{"formula": "CoCuGaAs", "sg": "Pmn21", "case": "(010) surface, 5.8 Å film", "xc": "PET-OMat-S (machine-learned potential)", "surface energy per unit area [J/m²]": 1.37}
{"formula": "anatase TiO2", "case": "neutral interstitial oxygen (O_i), 30-site supercell", "xc": "PBE", "calculated largest Eg near the Fermi energy [eV]": 2.348, "calculated gap between the highest occupied and lowest unoccupied levels [eV]": 2.348, "lab value": "undoped TiO2 (anatase, I41/amd): band gap = 3.2 eV"}
{"formula": "α-quartz GeO2", "case": "neutral oxygen vacancy defect (VO), 27-atom supercell, O-rich conditions", "xc": "LDA", "remark": "doubtful: it includes the strain energy of another functional's geometry", "formation enthalpy [eV]": 3.69}
{"formula": "CsKNaAlH6", "sg": "F-43m", "xc": "PBEsol", "longitudinal wave velocity of the polycrystalline aggregate [km s⁻¹]": 4.546, "aggregate shear-wave velocity VS [km s⁻¹]": 2.783, "Debye temperature from elastic wave velocities [K]": 378.3}
{"formula": "Ba2SmCu3O7", "sg": "Pmmm", "xc": "PBEsol", "a-axis length [Å]": 3.803, "unit-cell edge length b [Å]": 3.875, "c [Å]": 11.53, "lab value": "a = 3.85, b = 3.906, c = 11.734 Å (diffraction, on the paper's own axes)"}
{"formula": "L12 AgAu3", "sg": "Pm-3m", "xc": "r2SCAN", "remark": "doubtful: it includes the strain energy of another functional's geometry", "ΔH_mix from the Fm-3m end members Au and Ag [meV/atom]": -62.65}
{"formula": "VPtSi", "sg": "F-43m", "case": "(110) face, thickness t = 10.2 Å", "xc": "revPBE", "remark": "doubtful", "DOS near EF (about ±0.2 eV) [states/eV per atom]": 0.750, "spin polarization around the Fermi energy [%]": 4.07, "highest spin magnetic moment among all atomic sites [Bohr magnetons]": 1.652}
{"formula": "Sn2S3Se", "sg": "C2/m", "xc": "PET-OMAD-S+D3(BJ) (machine-learned potential)", "formation energy from the elements [eV/atom]": -0.53}
{"formula": "rock-salt KCl", "sg": "Fm-3m", "case": "(001) face, thickness t = 9.4 Å", "xc": "WC", "remark": "doubtful: it includes the strain energy of another functional's geometry", "surface energy per unit area [J/m²]": 0.11, "lab value": "surface energy = 0.11 J/m² ((001) face, extrapolated to 0 K, cleavage or contact angle)"}
{"formula": "Ga3P2As", "sg": "I-4m2", "case": "(100) face, thickness t = 5.8 Å", "xc": "PBEsol", "average nearest-neighbor distance [Å]": 2.363, "separation of the film's two opposite outermost atomic planes [Å]": 4.490, "shortest interatomic distance [Å]": 2.334}
{"formula": "Hg2MgSeTe2", "sg": "I-4m2", "case": "(100) surface, 6.9 Å film", "xc": "PBEsol+D3(BJ)", "electron affinity [eV]": 4.43}
{"formula": "ZrTaSi4", "sg": "F222", "xc": "PET-OMat-S (machine-learned potential)", "volume per atom [A^3/atom]": 15.6}
{"formula": "In2PSb", "sg": "P3m1", "xc": "PET-OMat-S (machine-learned potential)", "lowest q = 0 optical phonon frequency ν_opt (minus sign if imaginary) [cm⁻¹]": 32.03}
{"formula": "sphalerite ZnTe", "xc": "PET-OMat-S+D3(BJ) (machine-learned potential)", "formation energy from the elements [eV/atom]": -0.39, "lab value": "formation enthalpy = -28.1 kcal/mol, or -0.609 eV/atom (298 K)"}
{"formula": "Hg3Mg3Se5S", "sg": "P31m", "xc": "r2SCAN", "remark": "doubtful: it includes the strain energy of another functional's geometry", "alloy formation enthalpy from the P3m1 parent compounds HgMgS2 and HgMgSe2 [meV/atom]": 7.554}
{"formula": "HfZrW4", "sg": "F-43m", "case": "neutral hafnium vacancy defect (VHf), 24-site supercell", "xc": "PBE", "DOS near EF (about ±0.4 eV) [states/eV per atom]": 0.753}
{"formula": "RuCo", "sg": "P2/m", "xc": "MACE-MPA-0 (machine-learned potential)", "formation energy from the elements [eV/atom]": 0.17}
{"formula": "CaF2-type CoSi2", "case": "(110) face, thickness t = 5.7 Å", "xc": "PBE", "electron work function [eV]": 4.87, "lab value": "CoSi2 (Fm-3m): work function = 4.4 eV (approximate mid-value of reported values)"}
{"formula": "ScAlN2", "sg": "C2/m", "case": "neutral aluminum-on-scandium antisite defect (AlSc) (site 1 of 2), 24-atom simulation cell, with respect to the elemental phases", "xc": "PET-OMAD-S (machine-learned potential)", "formation enthalpy [eV]": 1.36}
{"formula": "NaSnN", "sg": "P63mc", "case": "(11-20) face, thickness t = 5.0 Å", "xc": "HSE06", "ionization potential [eV]": 4.09}
{"formula": "GaAlSbAs", "sg": "Cm", "xc": "r2SCAN", "harmonic mean of the directional hole effective masses [m_0]": 0.139}
{"formula": "CrTiZrN3", "sg": "Imm2", "case": "(010) face, thickness t = 6.6 Å", "xc": "PBE", "electron work function [eV]": 3.02}
{"formula": "rock-salt KH", "xc": "PET-OMat-S (machine-learned potential)", "volume per atom [A^3/atom]": 23.2, "lab value": "volume = 23.15 Å³/atom (diffraction)"}
{"formula": "NaNbO3", "sg": "R3c", "xc": "PBEsol", "VRH shear modulus G [GPa]": 54.23, "aggregate Young's modulus Y (VRH) [GPa]": 141.0, "stiffness matrix element C11 [GPa]": 213.4, "stiffness matrix element C12 [GPa]": 76.03, "stiffness matrix element C13 [GPa]": 69.05, "stiffness matrix element C33 [GPa]": 201.3}
{"formula": "Si4GeC3", "sg": "P-43m", "xc": "r2SCAN", "a-axis length [Å]": 4.660}
{"formula": "LuNiP", "sg": "F-43m", "case": "neutral interstitial copper atom (Cu_i), 24-atom simulation cell, with respect to the elemental phases", "xc": "AM05", "remark": "doubtful: it includes the strain energy of another functional's geometry", "formation enthalpy [eV]": 1.62}
{"formula": "LaB6", "sg": "Pm-3m", "xc": "PW91", "calculated VBM–CBM gap [eV]": 0.00}
{"formula": "Ta2W2Mo", "sg": "Fmm2", "case": "(010) face, thickness t = 6.8 Å", "xc": "PBEsol", "surface energy per unit area [J/m²]": 3.16}
{"formula": "TaSnS4", "sg": "P2/m", "case": "ultrathin sheet, 2-layer stack", "xc": "r2SCAN+D3(BJ)", "DOS near EF (about ±0.2 eV) [states/eV per atom]": 0.410}
{"formula": "TiMoAg2Al4", "sg": "P4/mmm", "case": "substitutional tungsten impurity at the molybdenum site (WMo), 1 of 4 replaced", "xc": "PBE", "DOS near EF (about ±0.4 eV) [states/eV per atom]": 0.611, "spin polarization around the Fermi energy [%]": 16.96, "total spin moment ms of the cell [Bohr magnetons]": 7.86, "highest spin magnetic moment among all atomic sites [Bohr magnetons]": 1.094}
{"formula": "In2BiTe3", "sg": "P-3m1", "xc": "MACE-MPA-0 (machine-learned potential)", "VRH shear modulus G [GPa]": 13.35, "aggregate Young's modulus Y (VRH) [GPa]": 35.31, "stiffness matrix element C11 [GPa]": 51.20, "stiffness matrix element C12 [GPa]": 21.42, "stiffness matrix element C13 [GPa]": 27.00, "stiffness matrix element C33 [GPa]": 45.39}
{"formula": "Ag", "sg": "Fm-3m", "xc": "PET-OMat-S (machine-learned potential)", "volume per atom [A^3/atom]": 17.9, "lab value": "volume = 17.05 Å³/atom (293 K, diffraction)"}